HSEsol gives cubic TaCo2Al (Fm-3m) a total spin moment ms of the cell of 16 Bohr magnetons and a largest local magnetic moment (spin contribution) of 1.348 Bohr magnetons. Measurements on it find an ordered moment of 0.75 μB (for Co). r²SCAN predicts that the (010) facet of orthorhombic Pt4Pd3 (Immm) (5.9 Å film) has a mean nearest-neighbour distance of 2.730 angstrom, a slab thickness d between the centres of the outermost atoms of 3.921 angstrom and a shortest interatomic distance of 2.717 angstrom. TM gives Y2Pd2Cu3 (C2/m) (remark: doubtful: it includes the strain energy of another functional's geometry) a heat of formation of -0.43 eV per atom. GGA-PBEsol gives orthorhombic SrPb2F6 (Immm) (remark: doubtful) an orientationally averaged effective hole mass (harmonic average) of 2.920 m_e. GGA-PBEsol gives substitutional Nb on the W site in tetragonal tungsten hemiboride (I4/mcm) (1 in 16) a ΔE_sub of -0.43 eV. PBEsol+DMFT gives cubic RhNi3 (Pm-3m) a largest local d moment surviving at long times in the paramagnet of 0.248 Bohr magnetons, a max. instantaneous d moment of 1.224 Bohr magnetons and a mass enhancement m*/m of 1.776. HSE12s predicts that the (010) facet of monoclinic Fe3Pt2Ni (C2/m) (7.9 Å film) (remark: doubtful: it includes the strain energy of another functional's geometry) has a surface formation energy of 1.86 J m⁻². GGA-PBEsol predicts that cubic AgAu3GeSb3 (Pm-3m) has an atomic volume of 21.9 Å³ per atom. HSE06+D3 gives monoclinic hafnium triselenide (P21/m) a calculated energy band gap of 1.01 eV. In the lab, it shows a band gap of 1.02 eV. r²SCAN gives the (001) surface of NiPt (I41/amd) (9.5 Å film) (remark: doubtful) a mL (most magnetic element) of 0.019 Bohr magnetons. r2SCAN+rVV10 gives a neutral vacancy on the W sublattice in orthorhombic W2MoVTe8 (Imm2) (24-atom cell) an electronic density of states near the Fermi level (within about 0.4 eV) of 0.500 states/eV per atom, a degree of spin polarisation around EF of -8.99 %, a total spin moment ms of the cell of 1.803 Bohr magnetons and a largest local magnetic moment (spin contribution) of 1.264 Bohr magnetons. r²SCAN gives substitutional Zn on the Co site (site 1 of 2) in monoclinic LaYCo2 (C2) (1 in 14) an a-axis length of 4.022 angstrom, a b of 11.16 angstrom, a c lattice constant of 3.871 angstrom, an average distance from the dopant site to its 2 nearest neighbors of 2.471 angstrom and a volumetric strain based on volume per atom of 1.850 %. HSE gives substitutional Ru on the S site (3-fold site) in monoclinic Sb2AsS2 (C2/m) (1 in 12) (remark: doubtful: it includes the strain energy of another functional's geometry) a ΔE_sub of 2.25 eV. AM05 predicts that substitutional As on the P site in tetragonal Ba4GeP (P4/mmm) (1 in 4) (remark: doubtful: it includes the strain energy of another functional's geometry) has a ΔE_sub of -0.19 eV. r²SCAN gives tetragonal La12Y3In (P4/mmm) an a-axis length of 5.177 angstrom and a c lattice constant of 21.09 angstrom. TM gives Ge substituting for Ga (site 3 of 3) in ScRh6Ga5 (C2/m) (1 in 15) an electronic density of states near the Fermi level (within about 0.4 eV) of 0.428 states/eV per atom. GGA-PBEsol predicts that the (100) facet of tetragonal TiMo2Ga2 (P4/mbm) (16.7 Å film) has a surface formation energy of 2.80 J m⁻². optB88-vdW gives a neutral Ni-on-Al antisite defect in tetragonal NiCu2Al4 (I4/mmm) (28-atom cell, from the pure elements) (remark: doubtful: it includes the strain energy of another functional's geometry) a formation energy E_f of -0.01 eV. HSE predicts that Se substituting for Te in a sheet of WTe2 (12.5% Se) has an out-of-plane distance between the outermost atoms of 3.661 angstrom, an average distance from the dopant site to its 3 nearest neighbors of 2.534 angstrom and a per-atom area change ΔA/A0 of -1.730 %. GGA-PBEsol gives tetragonal MnCo4Ga5 (P4/mmm) (remark: without LO-TO splitting) a highest phonon wavenumber at q = 0 (without LO–TO splitting) of 263 cm-1. EV93 predicts that In substituting for Sn (next to 4 S and 2 Te) in Sn3PtS6Te2 (Cm) (1 in 12) has a calculated largest gap near EF of 0.277 eV and a calculated HOMO-LUMO gap of 0.000 eV. rVV10 gives a free-standing 2D crystal of rhombohedral zirconium(IV) selenide (R-3m) (3 layers) an orientationally averaged effective hole mass (harmonic average) of 0.185 m_e. vdW-DF3-opt2 gives substitutional Li on the Cu site (next to 4 Al and 4 Cu) in D03 Cu3Al (8.33% Li) (remark: doubtful) an electronic density of states near the Fermi level (within about 0.4 eV) of 0.290 states/eV per atom. r2SCAN+D3(BJ) gives a neutral vacancy on the Zr sublattice (14-fold site) in hexagonal Zr2In (P63/mmc) (36-atom cell) an electronic density of states near the Fermi level (within about 0.4 eV) of 0.914 states/eV per atom. EV93 predicts that substitutional Pb on the Ga site (site 2 of 4) in trigonal In2Ga4P5As (P3m1) (25% Pb) (remark: doubtful: the moment doesn't fit the electron count, so bands are partly filled on this k-mesh) has a total spin moment ms of the cell of 0.715 Bohr magnetons and a largest local magnetic moment (spin contribution) of 0.144 Bohr magnetons. M06-SX gives triclinic Ta3NbP8 (P1) a calculated energy band gap of 0.00 eV. GGA-PBEsol gives a neutral vacancy on the Rb sublattice in hexagonal Rb3OI (P63/mmc) (30-atom cell) a calculated largest gap near EF of 1.175 eV and a calculated HOMO-LUMO gap of 0.000 eV. r2SCAN+rVV10 predicts that a neutral B-on-Fe antisite defect in calcite-type ferric borate (40-atom cell, from the pure elements) (remark: doubtful: it includes the strain energy of another functional's geometry) has a formation energy E_f of 0.75 eV. HSE predicts that the (010) facet of monoclinic MgPb3S3Se (Cm) (6.1 Å film) has a calculated energy band gap of 1.17 eV. GGA-PBEsol gives PdAu3In2 (C2/m) a heat of formation of -0.20 eV per atom. HSE predicts that the (100) facet of monoclinic Tc2P3 (C2/m) (20.4 Å film) has a calculated energy band gap of 0.00 eV. r²SCAN predicts that hexagonal Ca5Bi3 (P63/mcm) has an a-axis length of 9.211 angstrom and a c lattice constant of 7.105 angstrom.